Calculated properties

HfNbO4 (Cmmm) | r2SCAN | electron mass parallel to the b-axis 0.96 mₑ | electron mass parallel to the c-axis 1.6 mₑ | effective electron mass in the a direction 1.8 mₑ
Cu12AuGa3 (#123) | r2SCAN | ħω_p 7.35 eV | RMS Fermi velocity 9.52 ×10⁵ m/s | bulk resistivity × electron mean free path 8.99 ×10⁻¹⁶ Ω m² | minimum plasma frequency 6.88 eV | Drude plasma energy (maximum over directions) 7.57 eV | ρλ product along the best axis 8.42 ×10⁻¹⁶ Ω m²
RuRhSb6 (#12), Ru-99 Moessbauer spectrometry | r2SCAN+rVV10 | Ru isomer shift relative to Ru metal -0.46 mm/s | electric quadrupole interaction parameter eQV_zz for ruthenium 0.30 mm/s | principal EFG component V_zz at the Ru site 3.82 ×10²¹ V/m² | EFG asymmetry (Ru) 0.13
Eu3Pd2Sn2 (#57) | r2SCAN | distance between the nearest palladium and tin atoms 2.72 Å | distance between the nearest europium and palladium atoms 3.04 Å | distance between the nearest europium and tin atoms 3.25 Å
Rh2Te2IBr (#8) | r2SCAN+rVV10 shifted to the HSE06 gap | computed energy difference ΔE (absorption onset minus band gap) 0.23 eV | energy at which direct absorption first reaches 10 per micrometre 1.83 eV | 589 nm absorption coefficient due to k-conserving transitions 26 per μm | theoretical maximum power conversion efficiency of a 0.5 μm thick solar cell from direct absorption 27.3 %
Zr3Ag2Ga4 (#12) | r2SCAN | electronic density of states at the Fermi level N(E_F) 0.43 per eV per atom
CaRuPF (#129) | r2SCAN | magnitude of C_Q(Ru) 70.2 MHz | highest pure quadrupole resonance frequency of ruthenium 21.1 MHz | principal EFG component V_zz at the P site -3.19 ×10²¹ V/m² | EFG asymmetry (P) 0.00 | principal EFG component V_zz at the F site 0.13 ×10²¹ V/m² | EFG asymmetry (F) 0.00
CrVO3 (P1) | r2SCAN+U | formation energy per atom -2.44 eV/atom
Sr2CoTeO6 (#2) | HSE06 | max abs(m) in Co atomic spheres 2.63 Bohr magnetons [experiment: Sr2CoTeO6 (P21/c): ordered moment = 2.25 μB (for Co, 4 K, neutron powder diffraction)]
MgTi2Ir2CuAl2 (P-4m2) | r2SCAN | V/N 14.5 Å³ per atom
K2SrNpTe4 (P2/m) | r2SCAN+rVV10 | absolute local spin moment on Np including SOC 3.12 Bohr magnetons
Na3PbIn3I8 (#166) | r2SCAN+rVV10 | principal EFG component V_zz at the Na site 0.041 ×10²¹ V/m² | EFG asymmetry (Na) 0.74 | magnitude of C_Q(Na) 0.103 MHz | highest pure quadrupole resonance frequency of sodium 0.056 MHz | principal EFG component V_zz at the Pb site 0.71 ×10²¹ V/m² | EFG asymmetry (Pb) 0.00
W3MoTe6Se2 (#156) | r2SCAN+rVV10 | computed lowest direct energy gap with spin–orbit effects 0.17 eV
Na2MgS2 (#72) | r2SCAN | S 3p orbital occupancy per atom 5.4 | occupied S 3p band centre relative to the VBM -1.06 eV
C12H4B2Br2Cl4 (C2/c) | r2SCAN+rVV10 shifted to the HSE06 gap | computed energy difference ΔE (absorption onset minus band gap) 0.53 eV | energy at which direct absorption first reaches 10 per micrometre 3.27 eV | 589 nm absorption coefficient due to k-conserving transitions 0.00 per μm | theoretical maximum power conversion efficiency of a 0.5 μm thick solar cell from direct absorption 3.7 %
Li2VO(P2O7) (#14) | r2SCAN+U | modulus of rigidity 39.2 GPa | elastic modulus 83.0 GPa | ν 0.06 | mass density 2.97 g/cm³ | bulk modulus under hydrostatic loading 25.8 GPa | universal anisotropy index A^U 1.6